{"compound": "YIrH6", "space_group": "F-43m", "method": "HSE06", "calculated band gap [eV]": 4.38}
{"compound": "RaSrCu4O8", "space_group": "Pmmm", "method": "HSE06", "calculated band gap [eV]": 2.57}
{"compound": "orthorhombic Mg2ZnSe2S", "space_group": "Cmc21", "method": "HSE06", "calculated band gap [eV]": 3.50}
{"compound": "Rb6In23Sb17", "space_group": "P3", "method": "r2SCAN+rVV10", "calculated band gap [eV]": 0.07}
{"compound": "orthorhombic Ru2B", "space_group": "Pnnm", "method": "HSE06", "calculated band gap [eV]": 0.00}
{"compound": "hexagonal ordered Ge0.125Si0.875C", "space_group": "P63mc", "method": "HSE06", "calculated band gap [eV]": 3.07}
{"compound": "SrPbLa2Ni2Ru2O12", "space_group": "P1", "method": "HSE06", "calculated band gap [eV]": 2.03}
{"compound": "cristobalite-type BPO4", "method": "HSE06", "calculated band gap [eV]": 9.60}
{"compound": "Cs2Ni3HfTe6", "space_group": "R-3m", "method": "HSE06", "calculated band gap [eV]": 0.91}
{"compound": "Li2SrSiTe4", "space_group": "P3121", "method": "HSE06", "calculated band gap [eV]": 2.19}
{"compound": "hexagonal Zr2BeAl3", "space_group": "P63/mmc", "method": "r²SCAN", "calculated band gap [eV]": 0.00}
{"compound": "monoclinic As2TeS2", "space_group": "P21", "method": "HSE06", "calculated band gap [eV]": 2.01}
{"compound": "orthorhombic AlP", "space_group": "Iba2", "experiment": "AlP (zinc blende, F-43m): band gap = 2.43 eV (298 K)", "method": "r²SCAN", "calculated band gap [eV]": 2.35}
{"compound": "M-YNbO4", "experiment": "band gap = 4.1 eV (powder, absorption edge and luminescence excitation)", "method": "HSE06", "calculated band gap [eV]": 5.22}
{"compound": "monoclinic HgBe3Te4", "space_group": "C2", "method": "DD-r2SCANH with spin-orbit coupling", "calculated band gap [eV]": 2.33}
{"compound": "rhombohedral BeGaBO4", "space_group": "R-3", "method": "HSE06", "calculated band gap [eV]": 6.28}
{"compound": "rhombohedral Na2YScSeS3", "space_group": "R3m", "method": "HSE06", "calculated band gap [eV]": 2.54}
{"compound": "tetragonal CaCeP2", "space_group": "I41/amd", "method": "r²SCAN", "calculated band gap [eV]": 0.82}
{"compound": "Y4BiTe4", "space_group": "P-3m1", "method": "r2SCAN+rVV10", "calculated band gap [eV]": 0.00}
{"compound": "wurtzite ZnO", "space_group": "P63mc", "experiment": "band gap = 3.3 eV (298 K)", "method": "an optimally tuned hybrid with spin-orbit coupling", "calculated band gap [eV]": 3.22}
{"compound": "triclinic BaSr3Sc2Ga2O10", "space_group": "P1", "method": "r²SCAN", "calculated band gap [eV]": 3.49}
{"compound": "monoclinic SrLaAlO4", "space_group": "P21/c", "method": "HSE06", "calculated band gap [eV]": 6.00}
{"compound": "monoclinic K3SrScTi3O10", "space_group": "Pm", "method": "HSE06", "calculated band gap [eV]": 4.98}
{"compound": "monoclinic Cs4Hg3Zn3Ge2Se12", "space_group": "C2/c", "method": "HSE06", "calculated band gap [eV]": 1.89}
{"compound": "Ti2GeO6", "space_group": "Pbcn", "method": "HSE06", "calculated band gap [eV]": 4.03}
{"compound": "LiCoBeSi", "space_group": "F-43m", "method": "r²SCAN", "calculated band gap [eV]": 0.00}
{"compound": "ReAlSi", "space_group": "P4/nmm", "method": "HSE06", "calculated band gap [eV]": 1.03}
{"compound": "BiV3O9", "space_group": "C2/m", "method": "DD-r2SCANH with spin-orbit coupling", "calculated band gap [eV]": 2.68}
{"compound": "monoclinic GaS", "space_group": "C2/m", "experiment": "GaS (β): band gap = 2.5 eV (indirect)", "method": "HSE06+D3", "calculated band gap [eV]": 2.65}
{"compound": "Cu8GeS6", "space_group": "Pmn21", "method": "HSEsol", "calculated band gap [eV]": 1.81}
{"compound": "monoclinic PdV2Se6", "space_group": "C2/m", "method": "r2SCAN+rVV10", "calculated band gap [eV]": 0.00}
{"compound": "rhombohedral MnAl2GeO6", "space_group": "R3", "method": "r2SCAN+U", "calculated band gap [eV]": 3.12}